How well do first-principles methods describe Li4PbO4 (Cmcm)?

Density: calculated: r2SCAN meta-GGA 5.08 g/cm³; HSE06 hybrid DFT 5.08 g/cm³; GGA-PBEsol 5.056 g/cm³; GGA-PBE 4.87 g/cm³ | experiment: 4.98 g/cm³ (orthorhombic)
Volume: calculated: HSE06 hybrid DFT 10.85 Å³/atom; r2SCAN meta-GGA 10.85 Å³/atom; MACE-MPA-0 (machine-learned potential) 11.5 Å³/atom; GGA-PBE 11.32 Å³/atom; GGA-PBEsol 10.88 Å³/atom | experiment: 10.99 Å³/atom (diffraction)